Computed values

hexagonal InPdLa (space group P-6m2, #187) | SCAN+rVV10 | volume: 25.0 Å³/atom
monoclinic ordered Zr0.5Ti1.5CoNiGe2 (space group Pm, #6), at 1.5 GPa | PBEsol | volume: 13.8 Å³/atom
orthorhombic GaIr (space group Pnma, #62) | SOGGA (remark: doubtful: it relaxed to a cell whose proportions differ from the given one's by over 8%) | volume: 14.5 Å³/atom; vs measured: GaIr (Pm-3m): volume 13.55 Å³/atom (diffraction)
triclinic P4SeO7 (space group P-1, #2), at 8 GPa | rev-vdW-DF2 | volume: 12.2 Å³/atom